{"formula": "CuCo7", "sg": "P-6m2, hexagonal", "xc": "SevenNet-l3i5 (machine-learned potential)", "atomic volume [Å³ per atom]": 11}
{"formula": "RuCo2Ir2ZnGa2", "sg": "P4mm, tetragonal", "xc": "r2SCAN+SOC", "electronic density of states near the Fermi level (within about 0.2 eV) [states/eV per atom]": 0.364, "largest single-site spin moment (m_max) [Bohr magnetons]": 1.679, "maximum absolute site-resolved orbital moment m_orb [Bohr magnetons]": 0.045}
{"formula": "CsCdP3O6", "sg": "R3, rhombohedral", "xc": "DFT-PBEsol", "θ_D^el [K]": 294.6}
{"formula": "Zr2PtS4Se2", "sg": "Cm, monoclinic", "xc": "r2SCAN+D3(BJ)", "E_f [eV atom⁻¹]": -1.3}
{"formula": "Sb4Al3PAs6", "sg": "R3m, rhombohedral", "xc": "r2SCAN+D3(BJ)", "electronic density of states near the Fermi level (within about 0.4 eV) [states/eV per atom]": 0.112}
{"formula": "Sc4AuCu2Ga", "sg": "R-3m", "xc": "SOGGA", "atomic volume [Å³ per atom]": 18}
{"formula": "Pb3O4", "sg": "P42/mbc", "case": "-2% biaxial strain in the (100) plane", "xc": "DFT-PBEsol", "atomic volume [Å³ per atom]": 18, "measured": "unstrained Pb3O4 (P42/mbc): volume = 18.20 Å³/atom (293 K, diffraction)"}
{"formula": "Mg2Pd5Ag3Au2", "sg": "Cm, monoclinic", "case": "under 7.5 GPa pressure", "xc": "DFT-r2SCAN", "longest Au bond length in the first coordination shell [angstrom]": 2.814, "volume strain ε_V [%]": -4.815}
{"formula": "GdAu2Ge2", "sg": "I4/mmm, tetragonal", "xc": "DFT-PBEsol", "E_f [eV atom⁻¹]": -0.6}
{"formula": "SnCd4Te5", "sg": "R3m, rhombohedral", "xc": "DFT-PBEsol", "direction-averaged hole mass m_h (harmonic mean) [m₀]": 0.587}
{"formula": "NbMo2Ge2Si4", "sg": "Fmm2, orthorhombic", "xc": "WC+SOC", "electronic density of states near the Fermi level (within about 0.2 eV) [states/eV per atom]": 0.321}
{"formula": "Co3AgAl4", "sg": "P3m1, trigonal", "case": "cell parameters taken from Co3CuAl4", "xc": "PBEsol+SOC", "magnetic moment [μ_B/atom]": 0.4}
{"formula": "YNbCN", "sg": "P-6m2, hexagonal", "xc": "PET-MAD-S 1.6 (machine-learned potential)", "atomic volume [Å³ per atom]": 13}
{"formula": "Cd3SbI3", "sg": "Pm-3m, cubic", "xc": "DFT-r2SCAN", "Poisson's ratio ν_H in the Hill approximation": 0.307, "longitudinal acoustic velocity (polycrystalline average) [km/s]": 3.179, "polycrystalline transverse sound velocity [km/s]": 1.679, "θ_D^el [K]": 174.9}
{"formula": "Rb4ZnCdSiSn", "sg": "Cm, monoclinic", "xc": "MACE-MPA-0 (machine-learned potential)", "remark": "without LO-TO splitting", "highest optical phonon frequency at Γ [1/cm]": 286}
{"formula": "LiNbRuGe", "sg": "F-43m, cubic", "xc": "DFT-r2SCAN", "direction-averaged hole mass m_h (harmonic mean) [m₀]": 0.581, "Voigt–Reuss–Hill shear modulus [GPa]": 83.52, "modulus of elasticity (Hill average) [GPa]": 217.2, "elastic stiffness constant C11 [GPa]": 248.7, "elastic stiffness constant C12 [GPa]": 147.3}